| formula | symmetry | system | lab value | functional | remark | result |
|---|---|---|---|---|---|---|
| SnS$_{2}$ | - | two-dimensional (2D) nanosheet | - | DFT (PBE) | - | ionization potential (IP) 7.04 eV |
| Nb2WRuN3 | Imm2 | (100) surface, 6.3 Å film | - | PET-MAD-S 1.6 (machine-learned potential) | - | surface energy per unit area 1.81 J m⁻² |
| MgBC (11$\bar{2}$0) | P$\bar{6}$m2 | 7.1 Å thin film | - | PW91 | - | work function Φ 3.41 eV |
| wurtzite Si$_{0.5}$Ge$_{0.5}$ (11$\bar{2}$0) | - | 7.8 Å thick hydrogen-passivated film | - | RPBE | - | EA 2.92 eV |
| ordered Ga$_{0.5}$Al$_{0.5}$P$_{0.5}$Sb$_{0.5}$ (11$\bar{2}$0) | R3m | 4.1 Å thin film | - | SevenNet-0 (machine-learned potential) | - | surface energy per unit area 0.37 J m⁻² |
| SnCuO2 | P4mm | - | - | r²SCAN+D3(BJ) | - | formation energy -0.90 eV/atom |
| Mg$_{6}$SiGe$_{2}$ (100) | Immm | 6.8 Å thin film | - | DFT (PBE) | - | work function Φ 4.09 eV |
| Sn$_{2}$AuNi (10$\bar{1}$0) | P$\bar{3}$m1 | 10.8 Å thin film | - | DFT (PBE) | - | calculated band gap 0.00 eV |
| Mo2NiB2 | Immm | (010) surface, 4.5 Å film | - | DFT (PBE) | doubtful: it includes the strain energy of another functional's geometry | surface energy per unit area 2.86 J m⁻² |
| delta-TiH$_{2}$ (110) | Fm$\bar{3}$m | 4.6 Å thin film | - | DFT (PBEsol) | - | surface energy per unit area 1.86 J m⁻² |
| BeGeAs$_{2}$ (11$\bar{2}$0) | R3m | 3.8 Å thin film | - | RPBE | - | EA 4.22 eV |
| wurtzite InP (10$\bar{1}$0) | - | 14.6 Å thin film | InP (zincblende, F-43m): electron affinity 4.38 eV | r²SCAN+rVV10 | - | EA 4.23 eV |
| m-ZrO$_{2}$ (010) | - | 10.4 Å thin film | bulk ZrO2 (monoclinic, P21/c): band gap 5.83 eV (direct) | HSE06@PBE | - | calculated band gap 3.49 eV |
| NaMnSb | P4/nmm | - | - | DFT (PBEsol) | not the ground state | V/N 23.0 A^3/atom |
| HfN | Fm$\bar{3}$m | point defect Ti$_{Hf}$, sublattice concentration 1/16 | - | DFT (LDA) | - | density of electronic states g(E) within roughly 0.4 eV on either side of the Fermi level 0.284 states/eV per atom |
| zinc blende AlN | - | point defect V$_{Al}$ (q = 0), N-rich limit, 32-atom supercell | - | DFT (PBEsol) | - | E$_{form}$ 6.48 eV |
| AlZnV$_{2}$ (110) | P4/mmm | 7.3 Å thin film | - | DFT (PBE) | - | density of electronic states g(E) within roughly 0.2 eV on either side of the Fermi level 0.706 states/eV per atom |
| ordered Cs$_{2}$HgTe$_{1.5}$S$_{0.5}$ | Pm | - | - | DFT (PBEsol) | doubtful | m$_{h}$* (harmonic average over directions) 1.820 m0 |
| ordered Zr$_{0.5}$Ti$_{0.5}$SnS$_{4}$ | P2 | - | - | PBE+D3(BJ) | - | calculated lowest direct band-gap energy E$_{dir}$ 0.281 eV |
| MnHf$_{2}$Ta$_{3}$Sb$_{2}$ | Pm | - | - | DFT (PBE) | - | density of electronic states g(E) within roughly 0.4 eV on either side of the Fermi level 0.748 states/eV per atom; spin polarization near the Fermi level -9.52 %; largest on-site spin moment 1.999 μ_B; mixing energy relative to Ta$_{3}$Mn$_{3}$Sb$_{2}$ and Ta$_{3}$Hf$_{3}$Sb$_{2}$ in the Pmm2 structure -26.15 meV per atom |
| NiMgO$_{2}$ (10$\bar{1}$0) | R$\bar{3}$m | 3.5 Å thin film | - | rigid-ion Morse (force field) | - | surface energy per unit area 1.90 J m⁻² |
| yuanjiangite (SnAu) | - | - | formation enthalpy -30.5 kJ/mol, or -0.158 eV per atom (at 273 K, by metal solution calorimetry) | DFT (PBE) | doubtful: it includes the strain energy of another functional's geometry | formation energy -0.14 eV/atom |
| AlTaO4 | C2/m | (001) surface, 12.3 Å film | - | DFT (PBEsol) | - | surface energy per unit area 0.90 J m⁻² |
| Nb$_{2}$PdS$_{6}$ | C2/m | two-dimensional (2D) nanosheet, 1 ML | - | DFT (LDA) | - | density of electronic states g(E) within roughly 0.2 eV on either side of the Fermi level 0.179 states/eV per atom |
| TaScS$_{6}$ | Pm | two-dimensional (2D) nanosheet, 1 ML | - | DFT (LDA) | - | formation energy -1.14 eV/atom |
| ordered Ge$_{0.5}$Si$_{0.5}$O$_{2}$ (110) | C222$_{1}$ | 5.0 Å thin film | - | PBE0@PBE | - | calculated lowest direct band-gap energy E$_{dir}$ 7.121 eV |
| hexagonal WN | P$\bar{6}$m2 | - | formation enthalpy -24.5 kJ/mol, or -0.127 eV/atom (δ, WC-type, 298 K) | PET-OMat-S (machine-learned potential) | - | formation energy -0.21 eV/atom |
| NbMoAs2 | P-3m1 | Sn substituting for As (site 2 of 2), 1 in 16 | - | DFT (PBEsol) | - | density of electronic states g(E) within roughly 0.4 eV on either side of the Fermi level 0.477 states/eV per atom |
| AuCrS2 | R-3m | - | - | DFT (PBE) | - | net magnetization 0.75 μ_B/atom |
| Ga$_{3}$P$_{2}$As (010) | Cm | 17.5 Å thin film | - | DFT (LDA) | - | EA 4.43 eV |
| Ba4Zr2HfTiO12 | I4mm | - | - | DFT (r2SCAN) | - | formation energy -3.62 eV/atom |
| B2 CsCl (110) | - | 14.4 Å thin film | - | DFT (PBEsol) | - | nearest-neighbor distance averaged over all atoms 3.483 angstrom; vertical distance between the film's topmost and bottommost nuclei 11.41 angstrom; min. internuclear distance 3.470 angstrom |